DFT results

Compound & Symmetry & Case & lab value & Theory & Remark & Result \\
\hline
Co5Cr & No. 189 & - & - & PET-OMat-S (machine-learned potential) & - & enthalpy of formation 0.03 eV per atom \\
CF4 phase II & - & - & volume = 13.28 Å³/atom (diffraction) & MACE-MPA-0+D3(BJ) (machine-learned potential) & - & volume per atom 15.2 A^3/atom \\
VSnF5 & No. 71 & ferromagnetic order & - & PBEsol & - & longitudinal sound speed in the polycrystalline material 5.236 km/s; polycrystalline transverse sound velocity 2.433 km/s; Debye temperature from elastic constants 323.5 K \\
Cu2Sr3O5 & No. 71 & - & - & HSE06 & - & theoretical band gap Eg 0.00 eV \\
LiLaSe2 & R-3m & - & - & HSE06 & - & me* 0.44 m_0 \\
Y3AsO6 & No. 148 & - & - & r2SCAN & - & second-order elastic constant C33 193.3 GPa; second-order elastic constant C44 56.04 GPa; polycrystalline Poisson's ratio ν (Hill average) 0.324; longitudinal sound speed in the polycrystalline material 6.695 km/s; polycrystalline transverse sound velocity 3.418 km/s; Debye temperature from elastic constants 469.4 K \\
Mo4TiGe3 & No. 139 & lattice parameters set to TiRu4Ge3 values & - & PET-OMat-S (machine-learned potential) & - & bulk modulus B 263 GPa \\
IrGe4 & No. 152 & -1% uniaxial strain parallel to [11-20] & - & HSE06 & - & volume per atom 17.3 A^3/atom \\
Ru5FeSi4 & No. 123 & - & - & r2SCAN & not the ground state & mass density 8.937 g/cm³; mean NN distance 2.500 Å; unit cell dimension a 2.919 Å; c lattice constant 14.69 Å; average Fe-site bond length (14 nearest neighbors) 2.738 Å \\
Sc3InO6 & R3 & - & - & r2SCAN & - & mass density 4.763 g/cm³; mean NN distance 2.077 Å; unit cell dimension a 5.385 Å; c lattice constant 14.39 Å; average In-site bond length (6 nearest neighbors) 2.202 Å \\
CoNi5 & C2/m & +2% biaxial strain in the (001) plane & - & PET-OMat-S (machine-learned potential) & - & strain energy per atom 10.54 meV/atom; direction-averaged in-plane stress σip (positive for tension) 7.506 GPa \\
MoTiY2CSi2 & No. 8 & ordered Cm structure with 33% unlike-atom pairs & - & HSE06 & doubtful: it includes the strain energy of another functional's geometry & enthalpy of formation -0.72 eV per atom \\
Fe4PtNi & P6/mmm & +2% biaxial strain in the (0001) plane & - & PBEsol+SOC & - & theoretical band gap Eg 0.00 eV \\
RuNi3Cu2 & P3m1 & - & - & PET-OMat-S (machine-learned potential) & - & bulk modulus B 191 GPa \\
Sn2CuAu7Ag & No. 8 & - & - & r2SCAN & - & volume per atom 18.7 A^3/atom \\
Pt4Rh3 & No. 71 & -1.2% uniaxial strain parallel to [001] & - & r2SCAN & - & maximum distance from Rh to its first-shell neighbors 2.758 Å; average strain perpendicular to the loading direction 0.391 % \\
MoTaTe4 & No. 38 & - & - & HSE06 & - & density of states N(E) averaged over approximately EF ± 0.2 eV 0.361 states/eV per atom \\
AlPt2 & No. 194 & - & - & HLE17 & - & density of states N(E) averaged over approximately EF ± 0.2 eV 0.225 states/eV per atom \\
ordered Zr0.5Ti1.5CoNiGe2 & No. 6 & - & - & LDA & - & density of states N(E) averaged over approximately EF ± 0.4 eV 0.757 states/eV per atom \\
ordered Sn0.5Ge0.5O2 & No. 65 & under biaxial strain of -2.4% in the (100) plane & - & PBEsol & - & me* 0.22 m_0 \\
Ru4CoNi3 & Imm2 & at 10 GPa & - & PBEsol & - & unit cell dimension a 2.588 Å; lattice constant b 16.04 Å; c lattice constant 4.480 Å; mass density 11.42 g/cm³; mean NN distance 2.489 Å; shortest Ru–X distance (X in the first shell) 2.479 Å \\
Sn4AuP2 & No. 12 & - & - & PBEsol & - & theoretical band gap Eg 0.00 eV \\
ZrAgScSe4 & No. 74 & - & - & LAK & - & theoretical band gap Eg 0.67 eV \\
C18H16N2O4 & P-1 & -1% biaxial strain in the (100) plane & unstrained C18H16N2O4 (P-1): volume = 9.92 Å³/atom (293 K, diffraction) & r2SCAN+D3(BJ) & - & volume per atom 9.1 A^3/atom \\
Cd2OTe & No. 122 & under biaxial strain of +1.5% in the (100) plane & - & PBEsol & - & density of states N(E) averaged over approximately EF ± 0.2 eV 0.131 states/eV per atom; strain energy per atom 1.253 meV/atom; direction-averaged in-plane stress σip (positive for tension) 0.575 GPa \\
YRbS2 & No. 166 & - & YRbS2 (R-3m): optical gap = 4.04 eV (at room temperature, from photoluminescence excitation spectra, on an Eu-doped single crystal) & HSE06@PBE & - & theoretical band gap Eg 3.38 eV \\
Hf4C2AsS & No. 187 & - & - & revTPSS & - & reflectance R at λ = 589 nm 45.70 %; optical constant n at 589 nm 2.933; optical constant k at λ = 589 nm 2.477; optical constant n at 193 nm 2.261; optical constant k at λ = 193 nm 2.029 \\
In5P2As2Sb & C2 & - & - & PBEsol & - & Debye temperature from elastic constants 244.0 K \\
Ga2In3BP6 & No. 156 & - & - & PBEsol & - & enthalpy of formation -0.09 eV per atom \\
fluorite-type Al2Pt & - & +2% uniaxial strain parallel to [111] & unstrained Al2Pt (Fm-3m): band gap = 0 eV (a metal, no gap) & LAK & - & theoretical band gap Eg 0.00 eV \\
CrB-type VB & - & -0.75% uniaxial strain parallel to [100] & unstrained VB (Cmcm): volume = 9.16 Å³/atom (295 K, diffraction) & SevenNet-0 (machine-learned potential) & - & volume per atom 9.1 A^3/atom \\
ordered PtS0.2Se0.8Te & No. 156 & under biaxial strain of +0.5% in the (0001) plane & - & TM & - & density of states N(E) averaged over approximately EF ± 0.4 eV 0.366 states/eV per atom \\